Computed values

Within r²SCAN+U, LiMnO2 (space group Pmmn) is found to have a maximum local moment m<sub>max</sub> of 3.27 Bohr magnetons, a saturation magnetic polarisation J<sub>s</sub> of 0.00 T and an E(lowest non-FM order) − E(FM) of -93 meV per magnetic atom. In experiments on it, the ordered moment is 3.69 μB (for Mn, 11 K, neutron powder diffraction). Na<sub>2</sub>PuF<sub>6</sub> (space group P3, No. 143) was studied in r²SCAN (remark: the magnetic order is undecided), where its maximum local moment m<sub>max</sub> equals 3.54 Bohr magnetons, its saturation magnetic polarisation J<sub>s</sub> equals 0.42 T and its E(lowest non-FM order) − E(FM) equals 0.0 meV per magnetic atom. Within HSE06, vanadium(II) oxide (VO) (space group C2/m, No. 12) is found to have a maximum local moment m<sub>max</sub> of 2.13 Bohr magnetons and a saturation magnetic polarisation J<sub>s</sub> of 0.00 T. Within GGA-PBE, La<sub>2</sub>VTe<sub>4</sub> (space group Pbam, No. 55) is found to have a maximum local moment m<sub>max</sub> of 2.45 Bohr magnetons, a saturation magnetic polarisation J<sub>s</sub> of 0.00 T, a Fermi-level spin polarization magnitude of 0.0 % and an E(lowest non-FM order) − E(FM) of -2 meV per magnetic atom. Within r²SCAN+U, Rb<sub>2</sub>CrBr<sub>4</sub> (space group I4/mmm, No. 139) is found to have a maximum local moment m<sub>max</sub> of 3.55 Bohr magnetons, a saturation magnetic polarisation J<sub>s</sub> of 0.00 T and an E(lowest non-FM order) − E(FM) of -1 meV per magnetic atom. Heusler TiMnCo2 (space group Fm-3m) was studied in r²SCAN, where its maximum local moment m<sub>max</sub> equals 3.35 Bohr magnetons, its saturation magnetic polarisation J<sub>s</sub> equals 1.17 T, its Fermi-level spin polarization magnitude equals 84 % and its E(lowest non-FM order) − E(FM) equals 122 meV per magnetic atom. Within r²SCAN, U<sub>2</sub>N<sub>2</sub>S (space group P-3m1, No. 164) is found to have a maximum local moment m<sub>max</sub> of 1.51 Bohr magnetons, a saturation magnetic polarisation J<sub>s</sub> of 0.00 T, a Fermi-level spin polarization magnitude of 0.0 % and an E(lowest non-FM order) − E(FM) of -10 meV per magnetic atom. Experimentally, it has an ordered moment of 1.4 μB (for U, at 4 K, by neutron diffraction). Within r²SCAN, MnCuAuAl (space group F-43m, No. 216) is found to have a maximum local moment m<sub>max</sub> of 3.95 Bohr magnetons, a saturation magnetic polarisation J<sub>s</sub> of 0.80 T, a Fermi-level spin polarization magnitude of 23 % and an E(lowest non-FM order) − E(FM) of 63 meV per magnetic atom. FeSO<sub>5</sub> (space group P-1, No. 2) was studied in r²SCAN+U, where its maximum local moment m<sub>max</sub> equals 3.73 Bohr magnetons, its saturation magnetic polarisation J<sub>s</sub> equals 0.00 T and its E(lowest non-FM order) − E(FM) equals -61.7 meV per magnetic atom. Within r²SCAN, KFeH<sub>3</sub> (space group P6<sub>3</sub>/mmc, No. 194) (remark: the magnetic order is undecided) is found to have a maximum local moment m<sub>max</sub> of 1.95 Bohr magnetons, a saturation magnetic polarisation J<sub>s</sub> of 0.39 T, a Fermi-level spin polarization magnitude of 47 % and an E(lowest non-FM order) − E(FM) of 1.3 meV per magnetic atom. PaPtGe (space group F-43m, No. 216) was studied in r²SCAN, where its maximum local moment m<sub>max</sub> equals 0.65 Bohr magnetons, its saturation magnetic polarisation J<sub>s</sub> equals 0.15 T, its Fermi-level spin polarization magnitude equals 6 % and its E(lowest non-FM order) − E(FM) equals 8 meV per magnetic atom. KAgPd<sub>2</sub>F<sub>6</sub> (space group Pmn2<sub>1</sub>, No. 31) was studied in r²SCAN, where its maximum local moment m<sub>max</sub> equals 1.27 Bohr magnetons, its saturation magnetic polarisation J<sub>s</sub> equals 0.00 T and its E(lowest non-FM order) − E(FM) equals -228 meV per magnetic atom.